We ran HSEsol+SOC on IrNiCu4 [P4/mmm, #123] and found that its calculated band gap Eg is 0.0 eV.

We ran r²SCAN on AuGeTe4 [C2/m, #12] (ε_biax = +1.2% in the (010) plane) and found that its calculated band gap Eg is 0.0 eV.

Experimentally, KTaO3 (Pm-3m) has a band gap of 3.6 eV (powder, diffuse reflectance absorption spectroscopy). When cubic potassium metatantalate is calculated with DD-r2SCANH, the calculated band gap Eg is 4.2 eV.

When Cd2HgMgS4 [Pmm2] is calculated with r2SCAN0+SOC, the calculated band gap Eg is 2.9 eV.

We ran HSE06 on Li3SbSe2Te2 [Cmm2, #35] and found that its calculated band gap Eg is 2.0 eV.

When SrTl2P2 [C2/m, #12] is calculated with HSE06 (remark: doubtful), the calculated band gap Eg is 0.3 eV.

We ran LDA on VPdNi [P-6m2] and found that its calculated band gap Eg is 0.0 eV.

We ran HSE06 on Ni5SiAs [P4/mmm, #123] (with the lattice vectors of Ni5GaAs) and found that its calculated band gap Eg is 0.0 eV.